{"compound": "BaSr3O4", "space_group": "No. 65", "method": "PBEsol", "volume [Å³ per atom]": 17.9}
{"compound": "Ta2VFeCo2", "space_group": "No. 12", "method": "MACE-MPA-0 (machine-learned potential)", "volume [Å³ per atom]": 13.4}
{"compound": "LiAuGe2", "space_group": "No. 187", "method": "HSEsol", "volume [Å³ per atom]": 32.8}
{"compound": "HfZr2WN4", "space_group": "No. 25", "method": "r²SCAN", "volume [Å³ per atom]": 11.3}
{"compound": "CsCl-type ruthenium monosilicide", "space_group": "No. 221", "system": "-2.4% uniaxial strain along [111]", "method": "HSE06", "volume [Å³ per atom]": 12.1}
{"compound": "Sr3SiO", "space_group": "No. 74", "method": "AM05", "volume [Å³ per atom]": 25.2, "experiment": "Sr3SiO (Pnma): volume 25.54 Å³/atom (diffraction)"}
{"compound": "Hg5S4Se", "space_group": "No. 139", "method": "PBEsol", "volume [Å³ per atom]": 20.8}
{"compound": "HfPtRhIn", "space_group": "F-43m", "method": "HISS", "volume [Å³ per atom]": 17.1}
{"compound": "CoPtCu10", "space_group": "No. 12", "method": "HSE06", "volume [Å³ per atom]": 12.4}
{"compound": "tetragonal calcium tungstate", "system": "-0.75% biaxial strain in the (001) plane", "method": "PET-MAD-S 1.6 (machine-learned potential)", "volume [Å³ per atom]": 12.9, "experiment": "unstrained CaWO4 (I41/a): volume 13.03 Å³/atom (diffraction)"}
{"compound": "SnZr3SeTe7", "space_group": "No. 6", "method": "r2SCAN+D3(BJ)", "volume [Å³ per atom]": 31.2}
{"compound": "Sn3Se4Te2", "space_group": "P-3m1", "system": "+0.8% uniaxial strain along [11-20]", "method": "HSE06+D3(BJ)", "volume [Å³ per atom]": 26.4}